First-principles data

With HSE06@PBE, we obtain for alpha-PbO a calculated smallest direct gap of 3.234 eV. Experiment gives PbO (P4/nmm) a smallest direct gap of 2.84 eV (300 K, optical absorption). With PBE, we obtain for GaP (Pa-3) a calculated smallest direct gap of 0.195 eV. As measured, GaP (F-43m) has a smallest direct gap of 2.9 eV (0 K).